DFT results

| formula | symmetry | system | functional | remark | volume [A^3/atom] | observed |
|---|---|---|---|---|---|---|
| Fe3CoSi4 | R3 | +3.6% biaxial strain in the (0001) plane | PBEsol | - | 11.2 | - |
| In2Cu9Ge | #123 | - | PET-OMat-S (machine-learned potential) | - | 13.8 | - |
| Al3Ga4As7 | #1 | - | PBEsol | - | 23.0 | - |
| MnCuSrGe2 | #119 | - | r2SCAN | - | 19.4 | - |
| InScLa2O6 | #12 | - | SevenNet-l3i5 (machine-learned potential) | - | 14.1 | - |
| VTi2Si3C6 | P3m1 | +2% uniaxial strain along [11-20] | r2SCAN+rVV10 | - | 11.5 | - |
| K2TeCl4Br2 | #139 | - | HSE06 | - | 32.1 | - |
| NaClF6 | R-3m | - | LDA | - | 12.9 | - |
| Ti2Mn2Ni2GaAl | P-4m2 | - | LDA | - | 11.8 | - |
| Zn3Pt3Sc2Zr | #38 | - | PBEsol | - | 16.9 | - |
| VYO3 | #221 | - | PBEsol | - | 10.7 | VYO3 (Pnma): volume 11.14 Å³/atom (diffraction) |
| MoTiZr2N4 | #10 | - | PET-MAD-S 1.6 (machine-learned potential) | - | 10.9 | - |
| GaCuMn2 | #123 | - | r2SCAN | doubtful | 14.0 | - |
| Tl5AuO2Se | P4/mmm | - | r2SCAN | - | 28.9 | - |
| Al2La2ZnMg | #71 | - | r2SCAN+SOC | - | 25.0 | - |
| SrBaH2Br4 | #1 | P1 order with 50% unlike pairs | PET-OMat-S (machine-learned potential) | - | 29.7 | - |
| Pb4H6Cl10Si4 | #2 | at 4.5 GPa | HSE06+D3 | - | 20.0 | - |
| AgLa5Se8 | #82 | - | PBEsol | - | 25.3 | - |
| Al3GaIn3P7 | #160 | +2% biaxial strain in the (0001) plane | MACE-MPA-0 (machine-learned potential) | - | 23.8 | - |
| AlSc2YN4 | #12 | - | PET-OMat-S (machine-learned potential) | - | 11.7 | - |
| Pt3PdSi4 | #2 | -1.5% uniaxial strain along [100] | PBEsol | - | 14.7 | - |
| FeLa2LiO6 | #148 | +0.75% uniaxial strain along [0001] | HSE06 | not the ground state | 11.2 | - |
| In4B3P7 | Imm2 | at 3 GPa | PET-OMat-S (machine-learned potential) | - | 18.4 | - |
| Pt6FeCr | #123 | +1.6% biaxial strain in the (110) plane | r2SCAN | - | 15.0 | - |
| PtAgCuAl | Pmmm | +0.8% biaxial strain in the (001) plane | r2SCAN | - | 14.5 | - |
| VPd2LiO4 | #129 | - | PBE+U | - | 12.5 | - |
| Mo3Ti4 | #12 | +1.5% biaxial strain in the (100) plane | EAM (force field) | - | 17.1 | - |
| MgPbS2 | #156 | at 2 GPa | r2SCAN | - | 26.9 | - |
| Ta5NbSi4 | P4/m | - | PET-OMat-S (machine-learned potential) | - | 15.9 | - |
| Pb2Zn2Ba3Si2 | #8 | - | MACE-MPA-0 (machine-learned potential) | - | 31.1 | - |
| GaCoF6 | R-3 | - | PET-OMat-S (machine-learned potential) | - | 12.5 | - |
| SnS2O8 | #12 | - | r2SCAN+rVV10 | - | 12.7 | - |